First-principles data

| crystal | symmetry | case | theory | remark | net magnetic moment [μB/atom] | experiment |
|---|---|---|---|---|---|---|
| gupeiite (Fe3Si) | - | - | r2SCAN+SOC | - | 1.64 | net moment = 1.2 μB/atom (roughly) |
| intermetallic Co2Ni3Al3 | Amm2, no. 38 | at 7.5 GPa | PBEsol | - | 0.12 | - |
| titanium vanadium chromium nitride TiVCr2N4 | Pmmm, no. 47 | at 6 GPa | PBEsol+SOC | doubtful | 0.51 | - |
| Mn2Cd2SSe3 | P1, no. 1 | uniaxially strained by -1.2% along [001] | r2SCAN | - | 0.00 | - |
| intermetallic TaRuCoGa | P-43m, no. 215 | - | HSE03 | - | 0.25 | - |
| Fe6InGa3Al2 | Cm | - | MS0 | - | 0.90 | - |
| Zr6FeZn5 | Immm | - | PBEsol | - | 0.01 | - |
| TiF3Cl | Pm-3m, no. 221 | - | r2SCAN | doubtful: the run may have ended in a false, metastable or unconverged electronic or spin state | 0.10 | - |
| MnZnSc4Se8 | F-43m | - | mBJ | - | 0.36 | - |
| intermetallic Hf2FeNi9 | P4/mmm, no. 123 | - | HISS | - | 0.50 | - |
| RhCu | Pm-3m | - | MS-B86bl | - | 0.51 | - |
| cubic Mn7SrO12 | - | -3% equibiaxial strain in (001) | LDA | - | 1.29 | - |
| intermetallic MgErCu2 | Fm-3m, no. 225 | - | HSE06 | not the ground state | 0.84 | - |
| strontium titanium cobalt oxide Sr4TiCoO8 | Cmmm, no. 65 | - | HSE06 | - | 0.07 | - |
| MoSbF6 | R-3, no. 148 | cell parameters taken from MoBiF6 | WC | - | 0.38 | - |
| intermetallic CoNiAl | I4mm, no. 107 | - | revTPSS | - | 0.44 | - |
| Fe3NiSi4 | R3 | - | PBEsol+SOC | - | 0.25 | - |
| intermetallic Mn2CoAl3 | P4/mmm, no. 123 | - | LDA | doubtful: it relaxed to a cell whose proportions differ from the given one's by over 8% | 0.58 | - |
| yttrium manganese iron silicide YMnFeSi2 | F222, no. 22 | at 6 GPa | PBEsol | - | 0.50 | - |
| V2KS2O | P4/mmm, no. 123 | -0.8% equibiaxial strain in (001) | PBEsol | - | 0.00 | - |
| thallium nickel fluoride TlNiF3 | Pm-3m, no. 221 | cell parameters taken from TlPdF3 | LDA | - | 0.40 | unstrained TlNiF3 (6H, P63/mmc): saturation moment per atom = 0.084 μB (77 K) |
| manganese platinum oxide MnPt3O6 | Cmmm, no. 65 | - | r2SCAN+rVV10 | not the ground state | 0.50 | - |
| Fe3Co3Ni4 | P3m1 | - | HSE06 | - | 1.82 | Fe3Co3Ni4 (alloy, Fm-3m): saturation moment per atom = 1.459 μB (saturation magnetisation from 60-300 K extrapolated to 0 K) |
| intermetallic CrCu3 | Pm-3m, no. 221 | - | LAK | not the ground state | 1.09 | - |